First-principles data

| Formula | Symmetry | System | Functional | Remark | Result | experiment |
|---|---|---|---|---|---|---|
| Hf1 S6 Sn1 V1 | R3 | - | DFT-r2SCAN | doubtful: it includes the strain energy of another functional's geometry | enthalpy of formation -1.0 eV/atom | - |
| W4Nb3Mo | Cm | - | r2SCAN+D3(BJ) | - | volume 16 A^3/atom | - |
| Al3 Sr2 | Fdd2 | in the Ca₂Al₃ lattice | DFT-HSE06 | - | mean density of states in a window of roughly ±0.2 eV centred on E_F 0.470 states/eV per atom | - |
| PtTe | R3m | - | DFT-HSE06 | without LO-TO splitting | maximum zone-center phonon frequency (no LO-TO splitting) 197 cm⁻¹ | PtTe (R-3m): highest zone-centre phonon = 185.1 cm⁻¹ (film, Raman) |
| Cu1 W5 | Cmmm | - | DFT-PBEsol | - | enthalpy of formation 0.3 eV/atom | - |
| Br6 N1 O2 P1 | C2/m | - | HSE06+D3(BJ) | doubtful | m_h* (harmonic average over directions) 1.340 m0 | - |
| Al2 As3 In3 Sb2 | R3m | under biaxial strain of +3% in the (10-10) plane | DFT-r2SCAN | - | volume 30 A^3/atom | - |
| Au2 Cu1 Pd5 | I4/mmm | - | DFT-HSE06 | - | calculated E_gap 0.0 eV | - |
| Rb2HfCl6 | R-3 | - | DD-r2SCANH | - | calculated E_gap 7.4 eV | - |
| Cu1 Ge2 Pt1 Sr1 | I-4m2 | - | PET-OMat-S (machine-learned potential) | - | lowest optical phonon frequency at Γ (imaginary shown as negative) 22.18 cm⁻¹ | - |
| WO3 | P-421m | -0.75% biaxial strain in the (001) plane | DFT-r2SCAN | without LO-TO splitting | maximum zone-center phonon frequency (no LO-TO splitting) 1071 cm⁻¹ | - |
| Cd1 Cl6 Rh1 Tl1 | P312 | under biaxial strain of +1% in the (10-10) plane | DFT-PBEsol | - | lowest optical phonon frequency at Γ (imaginary shown as negative) 28.12 cm⁻¹ | - |
| Ca2 Cu1 S3 | Immm | - | HSE12 | - | calculated E_gap 0.0 eV | - |
| InGaPBi | P3m1 | - | HSE12s | without LO-TO splitting | maximum zone-center phonon frequency (no LO-TO splitting) 328 cm⁻¹ | - |
| Ga2 Rh1 | I4/mcm | - | PET-OMAD-S (machine-learned potential) | without LO-TO splitting | maximum zone-center phonon frequency (no LO-TO splitting) 286 cm⁻¹ | - |
| Ba4 Hf1 O8 Sn1 | Cmmm | - | DFT (LDA) | - | m_h* (harmonic average over directions) 1.877 m0 | - |
| D019 WCo₃ | - | -2% [0001] uniaxial strain | PBEsol+DMFT | - | highest long-lived on-site d-electron moment in the paramagnetic (PM) phase 0.206 μ_B; largest instantaneous d-electron local moment 1.456 μ_B; quasiparticle mass enhancement 1.496 | - |
| F1 Na3 Te1 | Pm-3m | at 6 GPa | QSGW | - | calculated E_gap 5.7 eV | - |
| Cu1 Ge1 Rh2 | Fm-3m | - | DFT-PBEsol | - | e-ph coupling constant 0.130; electron mean free path at 300 K 25.39 nm | - |
| Al3 In1 P4 | P3m1 | [0001]–[1-100] shear strain: +4.5% | DFT-HSE06 | - | calculated minimum direct band gap 2.459 eV | - |
| F6 In1 La1 | Fm-3m | under biaxial strain of +2% in the (001) plane | vdW-DF3-opt1 | - | strain-induced change in total energy 9.971 meV/atom; average in-plane normal stress (+ tensile, − compressive) 3.599 GPa | - |
| Ca1 Cu1 Ga1 La1 | F-43m | - | DFT-r2SCAN | - | mean density of states in a window of roughly ±0.2 eV centred on E_F 0.638 states/eV per atom; Fermi velocity averaged over the Fermi surface 4.562 10⁵ m/s | - |
| alpha-silver gallium oxide | - | under biaxial strain of -2% in the (0001) plane | DFT-r2SCAN | - | cell length a 2.931 angstrom; c-axis length 18.77 angstrom; density 7.476 g/cm3; avg. NN distance r_NN 2.010 angstrom; minimum first-shell distance around Ga 1.980 angstrom; maximum first-shell Ga–neighbour separation r_max 1.980 angstrom | unstrained AgGaO2 (3-layer polytype, R-3m): a = 2.991, c = 18.555 Å (powder XRD) |
| YZrAg4 | Cmmm | - | DFT-PBEsol | without LO-TO splitting | maximum zone-center phonon frequency (no LO-TO splitting) 191 cm⁻¹ | - |
| Pb2 Sn1 Te4 Zn1 | R-3m | - | DFT-r2SCAN | - | enthalpy of formation -0.3 eV/atom | - |
| lead sesquioxide (Pb₂O₃) | P2₁/c | - | DFT-r2SCAN | - | enthalpy of formation -1.1 eV/atom | formation enthalpy = -1.019 eV/atom (298 K) |
| Ag2 Cu1 | P4/nmm | - | WC | - | lowest optical phonon frequency at Γ (imaginary shown as negative) 73.94 cm⁻¹ | - |
| Al1 Nb1 | Fd-3m | in the WAl lattice | DFT (LDA) | - | mean density of states in a window of roughly ±0.2 eV centred on E_F 0.785 states/eV per atom | - |
| Hf1 N2 Ti2 | Immm | at 2.5 GPa | DFT-PBEsol | - | mean density of states in a window of roughly ±0.2 eV centred on E_F 0.385 states/eV per atom | - |
| Nb1 O10 Sb2 Ta1 | Amm2 | - | N12 | doubtful: it includes the strain energy of another functional's geometry | enthalpy of formation -2.0 eV/atom | - |
| Bi2 Ca1 O6 Zr1 | R-3 | - | DFT-r2SCAN | - | lowest optical phonon frequency at Γ (imaginary shown as negative) 72.44 cm⁻¹ | - |
| MgMoN2 | P63mc | - | DFT-r2SCAN | - | enthalpy of formation -0.7 eV/atom | - |